Within hybrid DFT (HSE06), SmAlO3 [Pnma] is found to have an a-axis length of 5.299 Å, a b of 7.460 Å and a c of 5.271 Å. In the lab, it shows a = 5.29, b = 7.474, c = 5.291 Å (diffraction, on the paper's own axes). Heusler Rh<sub>2</sub>MnSn [Fm-3m] was studied in r²SCANh, where its a-axis length equals 6.247 Å. In experiments on it, a = 6.242 Å (diffraction). Within hybrid DFT (HSE06), thorium oxysulfide [P4/nmm] is found to have an a-axis length of 3.956 Å and a c of 6.751 Å. Measurements on it find a = 3.973, c = 6.733 Å (PbFCl type, single crystal). Within B3LYP, Ba<sub>2</sub>SmInSe<sub>5</sub> [Cmc2<sub>1</sub>] is found to have an a-axis length of 4.370 Å, a b of 19.607 Å and a c of 13.735 Å. As measured, it has a = 4.287, b = 18.805, c = 13.25 Å (153 K, diffraction, on the paper's own axes). chalcopyrite CuInSe2 [I-42d] was studied in DFT (PBE), where its a-axis length equals 5.867 Å and its c equals 11.812 Å. In experiments on it, a = 5.782 Å (chalcopyrite). Within HSE06+D3, rhodium silicide [P2<sub>1</sub>/c] is found to have an a-axis length of 4.524 Å, a b of 4.522 Å, a c of 5.421 Å and a ∠(a, c) of 116.90 degrees. When RhSi (P21/c) is measured, a = 4.589, b = 4.573, c = 5.524 Å (powder, on the paper's own axes). Within r²SCAN+rVV10, KBOC [R3m] is found to have an a-axis length of 10.049 Å and a c of 8.748 Å. In experiments on K3B6O10Cl (R3m), a = 10.075, c = 8.864 Å (296 K, diffraction). B2 TmAu was studied in RPBE, where its a-axis length equals 3.588 Å. Experiment gives it a = 3.516 Å (diffraction). t-tellurium was studied in r²SCAN0, where its a-axis length equals 4.826 Å and its c equals 5.733 Å. In the lab, it shows a = 4.457, c = 5.929 Å (trigonal, 300 K). hexagonal cerium(III) oxide was studied in RPBE, where its a-axis length equals 3.866 Å and its c equals 6.166 Å. When it is measured, a = 3.888, c = 6.069 Å (hexagonal La2O3 type). Ba3Cr2O8 [R-3m] was studied in PBE0, where its a-axis length equals 5.759 Å and its c equals 21.302 Å. When it is measured, a = 5.757, c = 21.388 Å (diffraction). Within revPBE+D3, Cd<sub>4</sub>As<sub>2</sub>I<sub>3</sub> [Pa-3] is found to have an a-axis length of 12.910 Å. Experiment gives it a = 12.993 Å (diffraction). wurtz-stannite Li<sub>2</sub>CdGeS<sub>4</sub> was studied in LAK, where its a-axis length equals 7.874 Å, its b equals 6.867 Å and its c equals 6.452 Å. Measurements on it find a = 7.737, b = 6.85, c = 6.369 Å (single crystal, 295 K, single-crystal X-ray diffraction, on the paper's own axes). Within RPBE, Cs<sub>2</sub>Ba<sub>3</sub>(P<sub>2</sub>O<sub>7</sub>)<sub>2</sub> [P2<sub>1</sub>2<sub>1</sub>2<sub>1</sub>] is found to have an a-axis length of 9.180 Å, a b of 10.152 Å and a c of 19.339 Å. Measurements on it find a = 9.017, b = 9.606, c = 18.689 Å (296 K, diffraction, on the paper's own axes). Within AM05, thallium [P6<sub>3</sub>/mmc] is found to have an a-axis length of 3.484 Å and a c of 5.522 Å. In experiments on Tl (P63/mmc), a = 3.456, c = 5.531 Å (alpha, hcp, 293 K). spinel zinc gallate [Fd-3m] was studied in revPBE+D3, where its a-axis length equals 8.399 Å. Experiment gives it a = 8.323 Å (spinel). iridium diselenide [Pnma] was studied in rVV10, where its a-axis length equals 21.509 Å, its b equals 3.836 Å and its c equals 6.088 Å. Experiment gives it a = 20.94, b = 3.74, c = 5.93 Å (diffraction, on the paper's own axes). tricalcium tungstate [P2<sub>1</sub>/c] was studied in RPBE, where its a-axis length equals 5.631 Å, its b equals 5.909 Å, its c equals 9.919 Å and its ∠(a, c) equals 124.48 degrees. Experimentally, it has a = 5.546, b = 5.809 Å (powder X-ray diffraction, on the paper's own axes). Within PBE0, C16 Zr2Ni [I4/mcm] is found to have an a-axis length of 6.433 Å and a c of 5.293 Å. In experiments on it, a = 6.47, c = 5.24 Å (CuAl2 type, X-ray diffraction). RbInS<sub>2</sub> [C2/c] was studied in optB86b-vdW, where its a-axis length equals 11.100 Å, its b equals 11.101 Å, its c equals 15.648 Å and its ∠(a, c) equals 100.24 degrees. Experimentally, it has a = 11.065, b = 11.064, c = 15.58 Å (single crystal, 153 K, single-crystal X-ray diffraction, on the paper's own axes). Within DFT (r2SCAN), gamma-silver tungstate is found to have an a-axis length of 9.345 Å. Experimentally, it has a = 9.335 Å (powder X-ray diffraction). chalcopyrite copper iron sulfide was studied in r²SCAN+rVV10, where its a-axis length equals 5.242 Å and its c equals 10.348 Å. When it is measured, a = 5.289, c = 10.423 Å (chalcopyrite). Within r²SCANh, chalcopyrite copper gallium telluride is found to have an a-axis length of 6.035 Å and a c of 11.967 Å. Experiment gives CuGaTe2 (I-42d) a = 6.013, c = 11.93 Å (chalcopyrite, 298 K). Within r²SCAN+D3, lithium zinc phosphate [Cc] is found to have an a-axis length of 17.161 Å, a b of 9.676 Å, a c of 16.943 Å and a ∠(a, c) of 111.14 degrees.